Calculated properties

formula & space group & case & theory & remark & result & experiment \\
\hline
InGaAlP$_3$ & P3m1 & - & DFT-PBE & - & lattice constant a 3.998 Å; unit cell dimension c 9.810 Å; crystallographic density D$_x$ 3.722 g/cc; mean nearest-neighbor separation 2.407 Å; minimum first-shell distance around P 2.374 Å; maximum first-shell bond length around phosphorus 2.577 Å & - \\
AgNiP & Pnma & - & PET-OMat-S (machine-learned potential) & without LO-TO splitting & maximum zone-center phonon frequency (no LO-TO splitting) 319 cm^-1 & - \\
Ga2AlAsSb2 & P3m1 & - & PET-MAD-S 1.6 (machine-learned potential) & - & formation energy from the elements -0.29 eV per atom & - \\
FeB-type HfSi & Pnma & -2% uniaxial strain along [100] & DFT-PBEsol & - & volume 16.5 A^3/atom & unstrained HfSi (Pnma): volume 16.97 Å³/atom (diffraction) \\
ordered In$_{0.75}$Ga$_{0.25}$S & Cmmm & - & DFT-PBE & - & near-Fermi-level density of states (DOS, window half-width ≈ 0.2 eV) 0.345 states/eV per atom & - \\
HfZrO4 & P21/c & - & DFT-PBE & - & volume 12.9 A^3/atom & - \\
Al$_2$GaInP$_4$ & No. 6 & Pm order with 46% unlike pairs & DFT-PBE & - & calculated bandgap energy 1.44 eV & - \\
zinc-blende CuCl & F-43m & - & DFT (r2SCAN) & without LO-TO splitting & maximum zone-center phonon frequency (no LO-TO splitting) 156 cm^-1 & highest zone-centre phonon 173 cm⁻¹ (single crystal, 80 K, Raman) \\
TaNbSe5 & Pm & - & DFT (r2SCAN) & - & volume 28.4 A^3/atom & - \\
CdMnTe$_2$ & Cm & +1.2% [010] uniaxial strain & MACE-MPA-0 (machine-learned potential) & - & volume 35.0 A^3/atom & - \\
ordered W$_{0.5}$Mo$_{0.5}$S$_2$ & R3m & +0.75% [1$\bar{1}$00] uniaxial strain & GFN1-xTB (tight binding) & doubtful: it relaxed to a cell whose proportions differ from the given one's by over 8% & ΔE vs. the undeformed cell 0.476 meV/atom; stress along the uniaxial loading direction (positive for tension) 1.208 GPa & - \\
LiPSe$_2$ & C2/m & - & DFT-PBE & - & wavenumber of the lowest-lying optical phonon at the Brillouin zone centre (negative if imaginary) 49.47 cm^-1 & - \\